Calculated properties

## MgY3O in Pm-3m, No. 221
MACE-MPA-0 (machine-learned potential) results
remark: without LO-TO splitting
highest Γ-point phonon frequency: 328 cm⁻¹

## cuprous sulfide (Cu2S) in C2/m, No. 12
rVV10 results
remark: doubtful
lattice constant a: 7.218 angstrom
b lattice parameter: 3.879 angstrom
c-axis length: 6.633 angstrom
mean bond length at the Cu site for 6-fold coordination: 2.496 angstrom

## beta-vanadia in P2_1/m, No. 11, +2.4% biaxial strain in the (001) plane, other dimensions held
rVV10 results
remark: without LO-TO splitting
highest Γ-point phonon frequency: 1037 cm⁻¹
experiment: unstrained V2O5 (P21/m): highest zone-centre phonon 1017 cm⁻¹ (powder, Raman spectroscopy)

## ordered In0.2Al0.8Sb0.2As0.8 in R3m, No. 160, +1% biaxial strain in the (11-20) plane, other dimensions held
GGA-PBEsol results
energy difference ΔE with respect to the unstrained lattice: 2.364 meV atom⁻¹
mean in-plane stress σ_∥ (positive = tensile): 1.480 GPa

## lanthanum aluminum oxide (LaAlO3) in R-3, No. 148
B3PW91 results
theoretical band gap: 6.05 eV
experiment: LaAlO3 (amorphous): band gap 5.6 eV

## Cd4SSe3 in R3m, +2% biaxial strain in the (0001) plane
r²SCAN results
energy difference ΔE with respect to the unstrained lattice: 6.027 meV atom⁻¹
mean in-plane stress σ_∥ (positive = tensile): 1.708 GPa

## AgCu2Ga in P-6m2, No. 187
mBEEF results
E_form: 0.00 eV/atom

## ordered Mg0.5Hg0.5SnS2 in P2/m, No. 10
r²SCAN results
lowest zone-centre optic mode frequency (negative when imaginary): 28.68 cm⁻¹

## LiCaCO3F in P-6m2, No. 187
GW (G0W0 from r2SCAN) results
theoretical band gap: 6.79 eV

## potassium azide (KN3) in R-3m, No. 166
mBEEF results
theoretical band gap: 4.37 eV

## CaOs2As2 in I4/mmm
GGA-PBEsol results
DOS within ~0.2 eV of E_F: 0.333 states/eV per atom
VRH shear modulus G: 62.95 GPa
Hill Young's modulus E_H: 160.7 GPa
elastic constant C11: 256.9 GPa
elastic constant C12: 98.10 GPa
elastic constant C13: 67.00 GPa

## V6Mo3MnCr2 in Cmmm, No. 65, +1.2% uniaxial strain along [010]
r²SCAN results
maximum first-shell bond length around manganese: 2.551 angstrom
mean transverse normal strain: -0.473 %

## ordered In0.75Ga0.25N in P-43m, No. 215
GFN1-xTB (tight binding) results
ΔH_mix relative to GaN (F-43m) and InN (F-43m): -39.70 meV atom⁻¹

## Au2SnCuIn2 in C2
LDA results
remark: doubtful: it includes the strain energy of another functional's geometry
E_form: -0.04 eV/atom

## Mg2Zn3Al in R-3m, No. 166, +0.8% biaxial strain in the (0001) plane
PET-OMAD-S (machine-learned potential) results
remark: without LO-TO splitting
highest Γ-point phonon frequency: 355 cm⁻¹

## CsNaSe in P-6m2, No. 187
HSE06 results
V/N: 36.3 Å³ per atom
experiment: CsNaSe (P4/nmm): volume 33.56 Å³/atom (diffraction)